Simulation summary

Y2C (space group R-3m), at a pressure of 3 GPa by GGA-PBEsol -> resistivity from phonons at 300 K (in the basal plane) 39.90 μΩ cm, resistivity from phonons at 300 K (along c) 86.80 μΩ cm, electron-phonon coupling constant λ 0.294, electrons' mean free path at 300 K 3.909 nm; vs observed: Y2C (R-3m) at ambient pressure: resistivity 217 μΩ cm (polycrystal, 300 K)
K4H3I (space group Pm-3m) by HSE06 -> computed band gap 4.02 eV
K4ClF3 (space group Pm-3m) by LDA (remark: doubtful: it includes the strain energy of another functional's geometry) -> energy of mixing from KCl and KF in the Fm-3m structure 117.3 meV/atom
InGaN2 (space group R3m) by GGA-PBE (remark: doubtful: the gap is so narrow that the bands may be crossed or inverted) -> computed smallest direct gap 0.083 eV; vs observed: In0.5Ga0.5N (alloy, wurtzite, P63mc): band gap 1.75 eV (film, 295 K, optical absorption)
loellingite FeAs2, at a pressure of 10 GPa by LAK -> volume 14.6 Å³ per atom; vs observed: FeAs2 (Pnnm) at ambient pressure: volume 15.24 Å³/atom (diffraction)
delafossite GaCuO2 (space group R-3m), ε_biax = +1% in the (0001) plane by GLLB-SC -> computed smallest direct gap 2.924 eV; vs observed: unstrained GaCuO2 (Pna21): band gap 1.47 eV (powder, diffuse reflectance absorption edge)
AlB2-type LuB2 (space group P6/mmm) by PW91 -> density of states within about 0.4 eV of the Fermi level 0.270 states/eV per atom
beta1-Ni3Si by r²SCAN -> volume 10.4 Å³ per atom
GaAl2P2As (space group I-4m2) by SCAN -> hole mass (harmonic mean over directions) 0.278 m_e, shear modulus (Hill average) 52.43 GPa, Young's modulus (Hill average) 130.9 GPa, elastic constant C11 166.1 GPa, elastic constant C12 31.16 GPa
ZnMgSe2 (space group P3m1) by HSE06@PBE -> computed smallest direct gap 2.652 eV
GaIn3P4 (space group P-43m) by LDA -> volume 23.4 Å³ per atom
AlBP2 (space group P3m1), ε_biax = -1% in the (11-20) plane by GGA-PBE -> electron effective mass 0.29 electron masses
TaW3 (space group P42/mmc) by EAM (force field) (remark: without LO-TO splitting) -> highest zone-center phonon 263 cm⁻¹
Au2S (space group Pn-3m), +1% biaxial strain in the (001) plane by MACE-MPA-0 (machine-learned potential) -> energy relative to the unstrained cell -0.014 meV/atom, mean in-plane stress, positive in tension 0.008 GPa
PbSr (space group P4/mmm) by r²SCAN -> volume 33.8 Å³ per atom; vs observed: PbSr (Cmcm): volume 35.66 Å³/atom (diffraction)
Al2RhTi (space group P4/mmm) by r²SCAN -> bulk modulus 158 GPa
TiSiC2 (space group P3m1), +2% uniaxial strain along [0001] by GGA-PBEsol (remark: doubtful) -> hole mass (harmonic mean over directions) 0.378 m_e
K2HBr (space group P4/mmm) by GGA-PBE -> volume 33.0 Å³ per atom
Li2CN2 (space group I4/mmm), -1% axial strain in the [001] direction by GGA-PBEsol -> hole mass (harmonic mean over directions) 1.106 m_e, shear modulus (Hill average) 14.10 GPa, Young's modulus (Hill average) 38.81 GPa, elastic constant C11 64.02 GPa, elastic constant C12 32.16 GPa
bcc Ba, at a pressure of 4.5 GPa by GGA-PBEsol -> bulk modulus 20 GPa; vs observed: Ba (bcc, Im-3m) at ambient pressure: bulk modulus 10.3 GPa
Cu by SCAN -> density of states within about 0.4 eV of the Fermi level 0.304 states/eV per atom
Li2MoO4 (space group Fd-3m) by GGA-PBEsol -> lowest optical phonon at the zone centre (negative if imaginary) 123.5 cm⁻¹, mean electronic relative permittivity 3.538, mean lattice thermal conductivity at 300 K 1.986 W/(m K), mean lattice thermal conductivity at 300 K with a single isotope of each element 2.026 W/(m K), long-wavelength refractive index (mean over directions) 1.881, birefringence (extraordinary less ordinary index) 0.000
CuAu-ordered AlGaN2, ε_biax = +2.4% in the (001) plane by GW (G₀W₀@PBE) -> computed band gap 4.12 eV
WRu2Ta3 (space group P4/mmm) by AM05 -> formation energy -0.28 eV per atom
AlRhRuTa (space group P4mm) by PET-OMat-S (machine-learned potential) -> lowest optical phonon at the zone centre (negative if imaginary) 117.6 cm⁻¹
wurtzite BP, at a pressure of 3 GPa by HSE06 -> computed smallest direct gap 3.637 eV; vs observed: BP (F-43m): smallest direct gap 4.25 eV (film, photo- and electroreflectance)
antifluorite Li2Se, at a pressure of 2 GPa by GGA-PBEsol -> hole mass (harmonic mean over directions) 0.547 m_e
Sn3Ag (space group P-3m1), using the AgIn3 cell parameters by GGA-PBEsol -> density of states within about 0.2 eV of the Fermi level 0.511 states/eV per atom, Drude plasma energy (mean over directions) 8.539 eV, Drude plasma energy (in the basal plane) 9.226 eV, Drude plasma energy (along c) 6.965 eV, resistivity times mean free path, ρλ (mean over directions) 8.050 10⁻¹⁶ Ω m², resistivity times mean free path, ρλ (in the basal plane) 7.064 10⁻¹⁶ Ω m²
B2 RuSc (space group Pm-3m), ε_biax = -1% in the (001) plane by GGA-PBE -> lowest optical phonon at the zone centre (negative if imaginary) 212.5 cm⁻¹
delta-CuTi (space group P4/mmm) by GGA-PBEsol -> density of states within about 0.2 eV of the Fermi level 1.227 states/eV per atom, mean Fermi velocity 3.856 10⁵ m/s
D022 VAl3 (space group I4/mmm) by r²SCAN -> lattice constant a 3.744 Å, lattice constant c 8.240 Å, density 3.792 g/cm³, mean distance to the nearest neighbour 2.647 Å, shortest distance from V to its first shell of neighbours 2.647 Å, longest distance from V to its first shell of neighbours 2.784 Å; vs observed: a = 3.78, c = 8.321 Å (diffraction)
ZnMgO2 (space group R-3m), ε_biax = -0.75% in the (11-20) plane by rigid-ion Morse (force field) -> volume 9.2 Å³ per atom